Computed values

r²SCAN gives MgNiSr (Immm) an occupation n_3d per Ni atom of 9.2 and an occupied Ni 3d band center relative to the Fermi level of -1.32 eV.
r²SCAN predicts that YAuSi2 (Cmcm) has a mean Bader basin volume V_Bader of Y of 16.0 Å³, a mean Bader basin volume V_Bader of Au of 21.7 Å³ and a mean Bader basin volume V_Bader of Si of 18.7 Å³.
r²SCAN predicts that PtGe2 (P-1) has a volume of 18 Å3/atom. Experiment gives PtGe2 (Pnnm) a volume of 17.39 Å³/atom (diffraction).
r²SCAN gives Co3FeZr2 (R-3m) an electric field gradient Vzz at Co of -3.70 ×10²¹ V/m², an asymmetry parameter of the electric field gradient at Co of 0.20, a modulus of the cobalt nuclear quadrupole coupling e²Qq/h of 37.6 MHz and a highest Co NQR frequency of 8.02 MHz.
r2SCAN+rVV10 predicts that C4H4ClN3 (P21/c) has a formation energy per atom of -0.1 eV/atom.
r²SCAN gives Zn2InAsO6 (C2/c) an electric field gradient Vzz at Zn of 2.12 ×10²¹ V/m², an asymmetry parameter of the electric field gradient at Zn of 1, a modulus of the zinc nuclear quadrupole coupling e²Qq/h of 6.24 MHz, a highest Zn NQR frequency of 1.65 MHz, an electric field gradient Vzz at In of 10.7 ×10²¹ V/m² and an asymmetry parameter of the electric field gradient at In of 0.21.
r²SCAN gives AuBaCaN (Cmcm) an elastic constant C11 of 88.8 GPa, an elastic constant C12 of 28.1 GPa, an elastic constant C13 of 37.3 GPa, an elastic constant C22 of 55.3 GPa, an elastic constant C23 of 42.0 GPa and an elastic constant C33 of 99.8 GPa.
r²SCAN gives BaAg5Al7 (Imm2) a real dielectric function ε1(633 nm) of -7.7 and an ε2 at 633 nm of 30.
r2SCAN+U predicts that O5TaU (P2221) has a U spin moment magnitude (with SOC) of 0.80 Bohr magnetons.
r²SCAN predicts that BPt3Sm (P4mm) has a ρλ figure of merit along the worst transport axis of 30.4 ×10⁻¹⁶ Ω m².
r²SCAN predicts that Ca2CuGa3 (Cm) has an elastic constant C44 of 45.4 GPa, an elastic constant C55 of 30.1 GPa, an elastic constant C66 of 46.9 GPa, an elastic constant C15 of -1.1 GPa, an elastic constant C25 of 7.4 GPa and an elastic constant C35 of -0.6 GPa.
r²SCAN gives FrRb2PtO4 (Immm) a formation energy per atom of -1.2 eV/atom.
r2SCAN+rVV10 predicts that AgZnInTe3 (Cm) has a hole eff. mass (b direction) of 0.17 mₑ and a mh* along c of 0.89 mₑ.
r²SCAN predicts that the 99Ru Mössbauer parameters of Ba2Ir3O12Ru (Cm) has a Ru IS vs. Ru metal of 0.09 mm/s, a Ru quadrupole coupling constant of 0.18 mm/s, an electric field gradient Vzz at Ru of 2.32 ×10²¹ V/m² and an asymmetry parameter of the electric field gradient at Ru of 0.05.
r²SCAN gives AsBaPRh2 (Cmcm) a volume of 21 Å3/atom.
r²SCAN gives sodium yttrium sulfide (NaYS2) (R-3m) an electric field gradient Vzz at Na of -0.134 ×10²¹ V/m², an asymmetry parameter of the electric field gradient at Na of 0.00, a modulus of the sodium nuclear quadrupole coupling e²Qq/h of 0.337 MHz, a highest Na NQR frequency of 0.168 MHz, an electric field gradient Vzz at Y of 1.48 ×10²¹ V/m² and an asymmetry parameter of the electric field gradient at Y of 0.00.